DFT results

Ge2S3H2 (R-3), at p = 1.5 GPa by rev-vdW-DF2 → volume 18.8 Å³/atom
NaAu3ZrTe4 (P-43m) by PBEsol → volume 30.2 Å³/atom
Rh4Zn3Sb (I4/mmm) by PBEsol → volume 13.9 Å³/atom
C6Cl4O2 (P2_1/c), at p = 3 GPa by HSE06+D3(BJ) → volume 14.5 Å³/atom; vs lab value: C6Cl4O2 (P21/c) at ambient pressure: volume = 17.01 Å³/atom (100 K, diffraction)